compound	space group	system	experiment	functional	result
Al2MgS5Sn	P-3m1	-	-	r²SCAN+rVV10 with independent particles and HSE06's gap	polarization-dependent absorption edge shift 0.16 eV; high-frequency dielectric constant ε∞ in the independent-particle approximation 6.35; maximum theoretical power conversion efficiency (PCE) of a solar absorber layer 500 nm thick 11.1 %; α at λ = 589 nm 9.59 per μm
As4GaLi	F222	-	-	r²SCAN+rVV10 with independent particles and G0W0's gap	polarization-dependent absorption edge shift 0.24 eV; high-frequency dielectric constant ε∞ in the independent-particle approximation 11.31; maximum theoretical power conversion efficiency (PCE) of a solar absorber layer 30 nm thick 7.8 %; α at λ = 589 nm 0.00 per μm
MgO3Pd	R-3	gap: G0W0, wavelength: 193, thickness: 500	-	r²SCAN with independent particles and G0W0's gap	polarization-dependent absorption edge shift 0.02 eV; α at λ = 193 nm 141.85 per μm; maximum theoretical power conversion efficiency (PCE) of a solar absorber layer 500 nm thick 2.0 %; high-frequency dielectric constant ε∞ in the independent-particle approximation 6.39; Abbe number 9.9
GaN3	C2/c	-	-	r²SCAN with independent particles and HSE06's gap	polarization-dependent absorption edge shift 0.34 eV; high-frequency dielectric constant ε∞ in the independent-particle approximation 5.20; maximum theoretical power conversion efficiency (PCE) of a solar absorber layer 500 nm thick 4.9 %; α at λ = 589 nm 0.00 per μm
magnesium wolframate	C2/m	gap: own, wavelength: 589, thickness: 500	-	r²SCAN with independent particles and r²SCANh's gap	polarization-dependent absorption edge shift 0.44 eV; α at λ = 589 nm 0.00 per μm; maximum theoretical power conversion efficiency (PCE) of a solar absorber layer 500 nm thick 0.0 %; high-frequency dielectric constant ε∞ in the independent-particle approximation 4.07; Abbe number 24.3
α-germanium(II) sulfide	-	-	electronic permittivity = 14.8 (along c)	r²SCAN+D4 with independent particles and HSE06's gap	polarization-dependent absorption edge shift 0.61 eV; maximum theoretical power conversion efficiency (PCE) of a solar absorber layer 500 nm thick 14.9 %; high-frequency dielectric constant ε∞ in the independent-particle approximation 10.01; α at λ = 589 nm 0.42 per μm
DyS2	P21/c	-	-	r²SCAN+rVV10 with independent particles and HSE06's gap	polarization-dependent absorption edge shift 0.13 eV; high-frequency dielectric constant ε∞ in the independent-particle approximation 8.53; maximum theoretical power conversion efficiency (PCE) of a solar absorber layer 500 nm thick 3.7 %; α at λ = 589 nm 0.07 per μm
tungsten(IV) telluride	P63/mmc	-	-	r²SCAN with independent particles and HSE06's gap	polarization-dependent absorption edge shift 0.15 eV; high-frequency dielectric constant ε∞ in the independent-particle approximation 15.84; maximum theoretical power conversion efficiency (PCE) of a solar absorber layer 500 nm thick 19.2 %; α at λ = 589 nm 25.37 per μm